K2UO4 (potassium monouranate) in I4/mmm, #139 was studied in rVV10+U, where its volume equals 18.2 Å³/atom. When it is measured, the volume is 17.62 Å³/atom (diffraction).
Br (elemental bromine) in I4/mmm, #139 was studied in r2SCAN+rVV10, where its volume equals 28.0 Å³/atom. As measured, Br (Cmce) has a volume of 32.25 Å³/atom (80 K, diffraction).
Within PBEsol, EuMg2 in P6/mmm, #191 is found to have a volume of 27.2 Å³/atom. When EuMg2 (P63/mmc) is measured, the volume is 30.59 Å³/atom (diffraction).
Within LDA, PdPbBr6 in R-3m, #166 is found to have a volume of 28.4 Å³/atom.
ferroelectric orthorhombic zirconium(IV) oxide was studied in HSE06, where its volume equals 11.3 Å³/atom. Measurements on it find a volume of 11.28 Å³/atom (diffraction).
Within HSE06+D3, AgInP2SeS5 in P1, #1 is found to have a volume of 22.6 Å³/atom.
Li2CaGeSe4 in I-42m was studied in PET-OMat-S (machine-learned potential), where its volume equals 23.5 Å³/atom.
Fe14AlSn in Cmmm, #65 (ε_biax = +1% in the (010) plane) was studied in CHGNet 0.3.0 (machine-learned potential), where its volume equals 12.3 Å³/atom.
C4H5BrN2O in P-1, #2 (P = 2 GPa) was studied in PET-OMat-S+D3(BJ) (machine-learned potential), where its volume equals 9.6 Å³/atom. Experiment gives C4H5BrN2O (P-1) at ambient pressure a volume of 11.53 Å³/atom (293 K, diffraction).
Within PET-OMat-S (machine-learned potential), Hg3Zn4Te7 in R3m (R3m order with 43% unlike pairs) is found to have a volume of 32.6 Å³/atom.
ZnGeSi2N4 in I-4, #82 was studied in PBEsol, where its volume equals 11.2 Å³/atom.
ordered Cd0.125Zn0.875O in P3m1, #156 (ε_biax = -2% in the (11-20) plane) was studied in PBEsol, where its volume equals 12.1 Å³/atom.
Y2CN2O2 in P-3m1 was studied in WC, where its volume equals 13.6 Å³/atom.
Within MACE-MPA-0 (machine-learned potential), CuAuIn3 in P2/m is found to have a volume of 22.1 Å³/atom.
Within r2SCAN+rVV10, MnRuBr6 in C2/m is found to have a volume of 27.2 Å³/atom.
Hf2ZrCo4Ge2Si2 in Immm, #71 was studied in PET-OMat-S (machine-learned potential), where its volume equals 14.4 Å³/atom.
Within MACE-MPA-0 (machine-learned potential), SbScO3 in R3m, #160 is found to have a volume of 15.4 Å³/atom.
Within PBEsol, SC16 gallium monoarsenide in Pa-3, #205 (uniaxial strain ε = -3% along [111]) is found to have a volume of 20.4 Å³/atom. Experiment gives unstrained GaAs (F-43m) a volume of 22.59 Å³/atom (diffraction).
TiPdNiAl in P-6m2, #187 (ε_biax = +1% in the (10-10) plane) was studied in r2SCAN, where its volume equals 14.6 Å³/atom.
YFeB in P4/nmm, #129 (P = 8 GPa) was studied in PBEsol, where its volume equals 13.8 Å³/atom.
Mg6AgGa2 in P-62m, #189 was studied in r2SCAN, where its volume equals 19.7 Å³/atom.
Within PET-OMat-S (machine-learned potential), MgPbSSe in R3m, #160 (uniaxial strain ε = +2.4% along [0001]) is found to have a volume of 24.1 Å³/atom.
Within r2SCAN, ordered NdIn0.5Ga0.5 in P4/mmm, #123 is found to have a volume of 27.9 Å³/atom.
Within PBEsol, WRu2Al6 in Fmmm is found to have a volume of 14.3 Å³/atom.